formula & symmetry & case & functional & remark & result & experiment \\
\hline
MoAlSi(0001) surface & P3212 & 11.0 Å film & DFT (PBEsol) & - & density of states within about 0.2 eV of the Fermi level 0.645 states/eV per atom & - \\
YAlO3(11-20) surface & R-3c & 10.6 Å film & DFT (PBE) & - & ionization potential 6.45 eV & - \\
InGaS3(001) surface & C2/m & 14.0 Å film & r2SCAN meta-GGA & - & surface energy 0.76 J/m2 & - \\
AgCd & R-3m & - & DFT (PBEsol) & - & resistivity times mean free path, ρλ (along c) 8.874 10⁻¹⁶ Ω m² & - \\
PtAuSn4 & R-3m & Sn-site Ga (10-fold site), 1 in 16 & DFT (PBE) & doubtful & density of states within about 0.4 eV of the Fermi level 0.455 states/eV per atom & - \\
MnNbC2 & P63/mmc & - & DFT (PBE) & doubtful: it includes the strain energy of another functional's geometry & formation energy 0.02 eV/atom & - \\
NbW3S4Se4 & P3m1 & neutral Nb on the W site (site 2 of 3), 36-atom cell, from the pure elements & PET-MAD-S 1.6 (machine-learned potential) & doubtful: it includes the strain energy of another functional's geometry & formation energy -0.99 eV & - \\
GeSi9C4 & Cm & neutral missing Si atom (site 5 of 9), 42-atom cell & DFT (PBEsol) & - & density of states within about 0.4 eV of the Fermi level 0.139 states/eV per atom & - \\
SnPb3F8 & Pm-3m & - & PET-MAD-S 1.6 (machine-learned potential) & doubtful: the cell and its end members may not have kept one structure & energy of mixing from PbF2 and SnF2 in the Fm-3m structure -0.023 meV/atom & - \\
PbF2 & R-3m & F-site Se, under -3% of biaxial strain in the (111) plane, 1 in 16 & DFT-LDA & doubtful: it includes the strain energy of another functional's geometry & substitution energy 6.63 eV & - \\
Sn2GeSi & P3m1 & (11-20) surface, 4.3 Å film, hydrogen-capped & DFT (PBE) & - & calculated smallest direct gap 2.510 eV & - \\
Al2CS & R3m & - & DFT (PBE) & doubtful & hole mass (harmonic mean over directions) 0.485 m_e & - \\
HfSi5N8 & I-4 & neutral Si vacancy (site 2 of 2), 28-atom cell & r2SCAN meta-GGA & doubtful: the cell, or its vacuum, may be too small for this result & net spin moment of the cell 2 μB; largest spin moment on one atom 0.506 μB & - \\
TiGeSi & Fdd2 & (110) surface, 4.2 Å film & DFT-LDA & - & density of states within about 0.2 eV of the Fermi level 0.749 states/eV per atom & - \\
B2 MgAg & Pm-3m & - & DFT (PBE) & - & volume 18.5 Å³/atom & volume = 18.00 Å³/atom (diffraction) \\
CoNiGeSi(010) surface & P21/m & 8.1 Å film & DFT (PBEsol) & - & density of states within about 0.2 eV of the Fermi level 0.577 states/eV per atom & - \\
TaN & - & film with its surfaces parallel to the (11-20) planes, about 9 Å thick & DFT (PBE) & - & density of states within about 0.2 eV of the Fermi level 0.529 states/eV per atom & - \\
SnS2 & Fd-3m & - & DFT (PBE) & doubtful: it includes the strain energy of another functional's geometry & formation energy -0.30 eV/atom & SnS2 (P-3m1): formation enthalpy = -167 kJ/mol (298 K) \\
In2Al3AsSb4 & R3m & (11-20) surface, 6.7 Å film & DFT (PBE) & - & mean distance to the nearest neighbour 2.672 Å; distance between the film's outermost nuclei 5.281 Å; shortest distance between two atoms 2.495 Å & - \\
Ru2AlGe & P4/mmm & - & DFT (PBE) & - & elastic Debye temperature 458.6 K & - \\
SiGe7 & Cmm2 & under -1% of biaxial strain in the (110) plane & mBJ & - & calculated widest gap near the Fermi level 0.790 eV; calculated gap between filled and empty levels 0.790 eV & - \\
CdI2-type MnI2 & - & nanosheet, 3 layers & DFT-LDA & not the ground state & ionization potential 5.47 eV & - \\
BaSrBiCl & P4/mmm & neutral H interstitial, 32-atom cell & PBE+D3(BJ) & - & calculated gap between filled and empty levels 0.000 eV & - \\
BaNa9(11-20) surface & P-6m2 & 5.8 Å film & DFT (PBE) & - & density of states within about 0.2 eV of the Fermi level 0.653 states/eV per atom & - \\